DFT results

Crystal, Space group, Case, experimental value, Theory, Atomic volume [A^3/atom]
Co₆ZrSiGe₅, "P-6m2, #187", -, -, PET-OMat-S (machine-learned potential), 13.1
NbN, "Fm-3m, #225", pressurized to 3 GPa, NbN (Fm-3m) at ambient pressure: volume 10.52 Å³/atom (diffraction), r2SCAN, 10.9
ferroelectric LiTaO₃, "R3c, #161", under uniaxial strain of +1.6% in the [0001] direction, unstrained LiTaO3 (R3c): volume 10.56 Å³/atom (diffraction), PET-OMat-S (machine-learned potential), 10.9
ordered Cd₀.₈Zn₀.₂Se, "I-4m2, #119", under uniaxial strain of +1.6% in the [001] direction, -, PBEsol, 27.1
SnMoSe4, P-6m2, -, -, optB88-vdW, 24.2
KMgBO3, P63/mmc, -, "KMgBO3 (P213): volume 13.30 Å³/atom (295 K, diffraction)", MACE-MPA-0 (machine-learned potential), 11.4
rock-salt TaC, Fm-3m, -3% uniaxial strain along [111], unstrained TaC (Fm-3m): volume 11.04 Å³/atom (diffraction), PET-OMat-S (machine-learned potential), 11.1
CaC2-type LaC₂, -, under uniaxial strain of -0.8% in the [001] direction, unstrained LaC2 (I4/mmm): volume 16.95 Å³/atom (diffraction), PBE, 17.0
MnReS4, P2/m, -, -, PBEsol, 14.5
L12 AuAg₃, -, -, -, revPBE+D3(BJ), 16.4
α-Si₃N₄, -, under biaxial strain of -1.5% in the (0001) plane, unstrained Si3N4 (P31c): volume 10.49 Å³/atom (diffraction), PBE, 10.4
ordered PbS₀.₅Se₀.₅, "C2/m, #12", -, -, PBEsol, 26.9